DFT results

According to PBEsol+SOC, Ba2IrNiO6 [Fm-3m] has an average DOS within approximately ±0.2 eV of the Fermi level of 0.370 states/eV per atom, a highest spin moment of any atom of 1.614 μB and a largest magnitude of the atomic orbital moment μL of 0.113 μB.

At the MS-PBEl level, Hf₃ZrIn₂C₂ [P3̄m1, no. 164] shows an average DOS within approximately ±0.4 eV of the Fermi level of 0.289 states/eV per atom.

According to PBEsol, WAs [I4₁md, no. 109] (in the unit cell of WP) has an average DOS within approximately ±0.2 eV of the Fermi level of 0.539 states/eV per atom and a mean Fermi speed of 4.706 10⁵ m/s.

At the r2SCAN level, TaMn2In [P4/mmm] (no spin) shows a volume of 15 Å3/atom.

At the DD-r²SCANH level, KMnCl₃ [Pm3̄m, no. 221] shows a magnetization M of 0.0 μ_B/atom.

At the r²SCANh level, rock-salt CdS [Fm-3m] (at 7.5 GPa) shows a volume of 19 Å3/atom. Experiment gives CdS (F-43m) at ambient pressure a volume of 24.81 Å³/atom (diffraction).

According to mBEEF, MnCr₅ [Cmmm, no. 65] (in the unit cell of MoCr₅) has an average DOS within approximately ±0.2 eV of the Fermi level of 0.958 states/eV per atom.

At the PBEsol level, Ta₃FePt [Cmme, no. 67] shows an average DOS within approximately ±0.4 eV of the Fermi level of 0.869 states/eV per atom, a spin polarization ratio near the Fermi energy of -10.37 % and a highest spin moment of any atom of 2.073 μB.